First-principles data

HSE03 predicts that the (001) surface plane of TiV$_3$ (P4/nmm) (thickness t = 12.5 Å) has a density of states within about 0.2 eV of the Fermi level of 1.322 states/eV per atom. HSE06+D3(BJ) gives a 2D form of Ta$_2$WS$_5$Se (Cm) (2L) (remark: doubtful) a work function of 5.99 eV. HSE03 predicts that a sheet of CdI2 (P-3m1) (1 layer) has a computed band gap of 3.26 eV. In the lab, bulk CdI2 (hexagonal) shows a band gap of 3.47 eV. r2SCAN predicts that the (10-10) surface of MgTiN2 (R-3m) (5.2 Å film) has a work function of 3.71 eV. PBEsol predicts that a neutral Mg monovacancy (VMg) (4-fold site) in Mg$_4$PdBi (C2/c) (24-atom supercell) has a density of states within about 0.4 eV of the Fermi level of 0.379 states/eV per atom. PBEsol gives Ag2HgBr2I2 (P2) a lattice constant a of 6.192 Å, a lattice constant b of 6.066 Å and a lattice constant c of 6.281 Å. DD-PBE0 predicts that Pb4Hf3TiO12 (Pm) has a computed widest gap near the Fermi level of 4.237 eV and a computed gap between filled and empty levels of 4.237 eV. r2SCAN predicts that V substituting for Mo in Mo2ReSnS8 (Cm) (1 in 4) has a density of states within about 0.4 eV of the Fermi level of 0.194 states/eV per atom. HSE06 gives a Ga substitutional on Ge (GaGe) in Zr$_3$RuAl$_3$Ge$_2$ (P31m) (1 out of 6) a density of states within about 0.4 eV of the Fermi level of 0.383 states/eV per atom. vdW-DF2 gives NbCr$_2$Se$_6$ (C2/m) a net magnetic moment of 0.57 μB per atom. rev-vdW-DF2 gives LaScGa$_2$ (Fm$\bar{3}$m) a density of states within about 0.4 eV of the Fermi level of 0.578 states/eV per atom. LDA gives a neutral Ag vacancy in AgF2H (R-3m) (32-atom cell) a net spin moment of the cell of 1 μB and a largest spin moment on one atom of 0.201 μB. PBEsol predicts that a Cl substitutional on Se (ClSe) in silver indium selenide (R$\bar{3}$m) (1 out of 26) has a density of states within about 0.4 eV of the Fermi level of 0.316 states/eV per atom. r2SCAN gives HgZn$_3$SSe$_3$ (Cm) a hole mass (harmonic mean over directions) of 0.262 m_e. SevenNet-0 (machine-learned potential) gives Cs$_2$Rb$_2$Na$_8$As$_3$P (Fmm2) (remark: doubtful: it relaxed to a cell whose proportions differ from the given one's by over 8%) a formation energy of -0.35 eV per atom. HSE06 gives the (11$\bar{2}$0) surface plane of CoPt$_2$Ni (R$\bar{3}$m) (thickness t = 4.0 Å) (remark: doubtful: it includes the strain energy of another functional's geometry) a surface energy of 2.00 J/m². LDA gives a neutral native Ga interstitial ($\mathrm{Ga_{i}}$) in Mg$_6$InGa$_5$ (C2/m) (24-atom supercell) a density of states within about 0.4 eV of the Fermi level of 0.348 states/eV per atom. SevenNet-0 (machine-learned potential) gives Pt$_2$PdTe$_6$ (P$\bar{3}$1m) an elastic constant C11 of 46.51 GPa, an elastic constant C12 of 45.27 GPa, an elastic constant C13 of 20.92 GPa, an elastic constant C33 of 28.99 GPa and an elastic constant C44 of -3.68 GPa. PBEsol+D3(BJ) predicts that the (11$\bar{2}$0) surface plane of Ca$_2$LaBiO$_6$ (R$\bar{3}$) (thickness t = 9.0 Å) has a computed band gap of 1.66 eV. MACE-MPA-0 (machine-learned potential) predicts that the neutral O interstitial ($\mathrm{O_{i}}$) in Sc$_3$Ir$_2$Sn (P4/mmm) (vs. pure elements, 24 atoms/cell) has a formation energy of -3.12 eV. PET-OMat-S (machine-learned potential) gives Sc5Sb4Te (I4/m) a formation energy of -0.99 eV per atom. LDA gives zincblende cadmium selenide a mean electron effective mass of 0.04 electron masses. Experimentally, CdSe (F-43m) has an electron mass of 0.119 m_e (film, doped, 10.5 nm, 4.2 K, cyclotron resonance). HSE06 predicts that neutral antisite Y on the Ir sublattice (YIr) in Y$_3$Ir$_2$Ga$_9$ (C2/m) (vs. pure elements, 28 atoms/cell) (remark: doubtful: it includes the strain energy of another functional's geometry) has a formation energy of 2.67 eV. PBEsol predicts that Pt$_5$Zn$_4$Ga (P4/mmm) has a volume of 14.1 Å³ per atom. PBEsol predicts that Cs3TaS2Se2 (Fmm2) has a volume of 37.6 Å³ per atom. r2SCAN predicts that a (110) film of MgAgBi (about 12 Å thick) has a computed band gap of 0.00 eV. HSE06 predicts that the (001) surface plane of MgTi$_4$O$_8$ (F$\bar{4}$3m) (thickness t = 4.2 Å) (remark: doubtful: it includes the strain energy of another functional's geometry) has a surface energy of 0.65 J/m². LDA predicts that a neutral Be monovacancy (VBe) in Sr$_3$BeN$_2$O (P4/mmm) (28-atom supercell) (remark: doubtful: the moment doesn't fit the electron count, so bands are partly filled on this k-mesh) has a net spin moment of the cell of 1.585 μB and a largest spin moment on one atom of 0.243 μB. MACE-MPA-0 (machine-learned potential) gives Zr$_3$Ta$_2$C$_5$ (C2/m) a lowest optical phonon at the zone centre (negative if imaginary) of 110.5 cm⁻¹. SOGGA gives a 2D form of HfTiSSe$_3$ (C2/m) (2L) a density of states within about 0.2 eV of the Fermi level of 0.143 states/eV per atom. PBEsol gives SnSiC$_4$N$_8$ (P$\bar{4}$3m) a median energy of the optical transitions of 6.201 eV. PET-MAD-S 1.6 (machine-learned potential) gives TaNb$_2$W$_8$ (C2/m) a lowest optical phonon at the zone centre (negative if imaginary) of 99.55 cm⁻¹.